DFT results

According to r2SCANh, ordered Mg0.4Hg0.4Zn0.2Te [R3m] (R3m order with 0% unlike pairs) has a computed band gap of 1.00 eV.

At the DFT-HSE06 level, CoAg [P4/nmm] (on the lattice of CoPt) shows a computed band gap of 0.00 eV.

According to r2SCAN+rVV10, NbTiMoSe6 [P3m1] (on the lattice of NbTiMoS6) has a computed band gap of 0.00 eV.

According to HSE06+D3, C19H14F6N2 [P-1] (at 1.5 GPa) has a computed band gap of 2.56 eV.

According to DFT-r2SCAN, SrPd2AsP3 [Imm2] (+1.6% biaxial strain in the (010) plane, other dimensions held) has a computed band gap of 0.00 eV.

At the DFT-r2SCAN level, B1 barium oxide (+1.5% shear strain between [001] and [110]) shows a computed band gap of 2.37 eV. As measured, unstrained BaO (Fm-3m) has a band gap of 4.2 eV (single crystal).

At the rVV10 level, tetradymite-type Sb2SeTe2 (-1% biaxial strain in the (11-20) plane) shows a computed band gap of 0.00 eV. As measured, unstrained Sb2SeTe2 (R-3m) has a band gap of 0.34 eV (296 K, optical transmission).

According to rVV10, Cu2RhCo4Ni [P4/mmm] (on the lattice of Ir2RhCo4Ni) has a computed band gap of 0.00 eV.

At the DFT (LDA) level, Cu2CrS4 [I-42m] shows a computed band gap of 0.23 eV.

At the DD-RSH-CAM level, C7H4I2Se [P21/m] (on the lattice of C7H4Br2Se) shows a computed band gap of 1.78 eV.

At the HSEsol level, C3H12GaN [R3m] (at 8 GPa) shows a computed band gap of 6.33 eV.

At the PBE0 level, Cd5MgSe4Te2 [P3m1] (+1.6% uniaxial strain along [11-20]) shows a computed band gap of 1.67 eV.

At the DFT-HSE06 level, Sr3MnN3 [P63/m] (-1% biaxial strain in the (0001) plane) shows a computed band gap of 0.00 eV.

According to HSEsol, VSn4Se10 [P-3m1] has a computed band gap of 0.00 eV.

According to r2SCAN+rVV10, PdAgCu3 [C2/c] has a computed band gap of 0.00 eV.

At the DFT-r2SCAN level, Ti6NbAl5 [Cmmm] (+1.6% biaxial strain in the (010) plane) shows a computed band gap of 0.00 eV.

According to HSE06@PBE, a 2D sheet of hafnium oxide has a computed band gap of 6.82 eV.

At the DFT-r2SCAN level, kotulskite (PdTe) [P63/mmc] (+0.75% shear strain between [1-100] and [0001]) shows a computed band gap of 0.00 eV. Experiment gives unstrained PdTe (NiAs type, P63/mmc) a band gap of 0 eV (a metal, no gap).

According to DFT-HSE06, A15 Cr3Rh [Pm-3n] (+3% shear strain between [110] and [001]) has a computed band gap of 0.00 eV. Measurements on unstrained Cr3Rh (A15, Pm-3n) find a band gap of 0 eV (a metal, no gap).

At the DFT-HSE06 level, Co6PtGe4 [P3m1] shows a computed band gap of 0.00 eV.

At the DFT-HSE06 level, InGa2BP4 [R3m] shows a computed band gap of 0.94 eV.

According to PBEsol+DMFT, PrPd2In [Fm-3m] (remark: 4f levels left out) has a computed band gap of 0.00 eV.

At the PBEsol+D3(BJ) level, α-As2Te3 [C2/m] shows a computed band gap of 0.39 eV. As measured, As2Te3 (C2/m) has a band gap of 1.0 eV (monoclinic, 0 K).

At the DFT-HSE06 level, hcp In [P63/mmc] shows a computed band gap of 0.00 eV. Experiment gives In (I4/mmm) a band gap of 0 eV (a metal, no gap).

According to DFT-HSE06, Fe10CoPd [C2/m] has a computed band gap of 0.00 eV.

At the DFT-HSE06 level, GdSH [P4/nmm] (at 2 GPa) shows a computed band gap of 0.22 eV.

At the M06-SX level, C6H5NO2 [P-1] (at 1 GPa) shows a computed band gap of 4.76 eV.

At the PBEsol+DMFT level, HfTi2Pt4Sb4 [Fmm2] shows a computed band gap of 0.78 eV.

According to HISS+SOC, Ti4AuIn3 [P4/mmm] has a computed band gap of 0.00 eV.

According to DFT-HSE06, VMo8 [I4/mmm] (+2.4% biaxial strain in the (001) plane, other dimensions held) has a computed band gap of 0.00 eV.

At the DFT-HSE06 level, CaCoF5 [Immm] shows a computed band gap of 4.40 eV.

At the EV93 level, SiNbO4 [I-4m2] shows a computed band gap of 0.00 eV.